Calculated properties

## α-NaFeO2-type NaInO2 in R-3m, on the lattice of CuInO2
DFT-PBE results
remark: without LO-TO splitting
top zone-centre optical mode: 727 cm-1

## VRe4 in Fmmm
DFT-PBE results
atomic volume: 14.7 Å^3/atom

## Pb5C3 in Pmm2
DFT-PBE results
ΔHf: 1.27 eV atom⁻¹

## orthorhombic TaNi₃ in Pmmn, -1.2% uniaxial strain along [010]
DFT-PBE results
calculated E_gap: 0.00 eV

## hexagonal TaPbSe₂ in P6̄m2, -2% uniaxial strain along [11-20]
DFT (r2SCAN) results
calculated E_gap: 0.00 eV
expt.: unstrained TaPbSe2 (P-6m2): band gap = 0 eV (a metal, no gap)

## LaYAl2O6 in R32, -3% biaxial strain in the (10-10) plane
DFT-PBE results
remark: doubtful: the cells may differ in a second way, such as a distortion that only some of them made, so their differences needn't come from the stated change
hole effective mass (harmonic mean over directions): 0.964 m_0

## Na4Zn4AsP3 in P-43m
DFT-PBE results
mass per unit volume: 3.649 g/cm^3
average nearest-neighbor distance ⟨dNN⟩: 2.674 Å
a-axis length: 6.191 Å
average Na-site bond length (10 nearest neighbors): 2.930 Å

## monoclinic NiPS₃ in C2/m, +2% uniaxial strain along [100]
vdW-DF-cx results
remark: not the ground state
electronic DOS in a window of about ±0.2 eV centered on the Fermi energy: 0.637 states/eV per atom
electron spin polarization in an energy window around EF: 6.01 %
maximum atom-resolved spin moment: 0.847 Bohr magnetons
expt.: unstrained NiPS3 (monoclinic layered honeycomb, C2/m): ordered moment = 1.05 μB (for Ni, quoted from earlier experiment)

## Mn₂AlB₂ MAB phase, spins ferromagnetic
DFT (LDA) results
electronic DOS in a window of about ±0.4 eV centered on the Fermi energy: 0.640 states/eV per atom
electron spin polarization in an energy window around EF: 13.65 %
maximum atom-resolved spin moment: 0.321 Bohr magnetons
expt.: Mn2AlB2 (Cmmm): ordered moment = 0.71 μB (for Mn, at 1.6 K, by neutron diffraction)

## tetragonal Ba₂NbSnO₆ in P4/mmm
revTPSS results
remark: doubtful
electronic DOS in a window of about ±0.2 eV centered on the Fermi energy: 0.143 states/eV per atom

## trigonal HfNbAlC in P3̄m1, P-3m1 order with 0% unlike pairs
DFT-PBE results
electronic DOS in a window of about ±0.4 eV centered on the Fermi energy: 0.354 states/eV per atom

## monoclinic ordered Ge₀.₅Si₀.₅O₂ in C2
rigid-ion Morse (force field) results
atomic volume: 17.6 Å^3/atom

## monoclinic YAl₂BN₄ in Pm
optB88-vdW results
remark: doubtful: it includes the strain energy of another functional's geometry
ΔHf: -1.24 eV atom⁻¹

## rhombohedral MgGeSSe in R3m
rSCAN results
remark: doubtful: it includes the strain energy of another functional's geometry
ΔHf: -0.80 eV atom⁻¹

## rhombohedral NbSiC₂ in R3m
DFT-PBE results
mass per unit volume: 4.855 g/cm^3
average nearest-neighbor distance ⟨dNN⟩: 1.967 Å
a-axis length: 3.207 Å
lattice constant c: 16.71 Å
average Nb-site bond length (4 nearest neighbors): 2.088 Å

## Pt3Zn3Sn2 in Pmm2
DFT (LDA) results
electronic DOS in a window of about ±0.2 eV centered on the Fermi energy: 0.307 states/eV per atom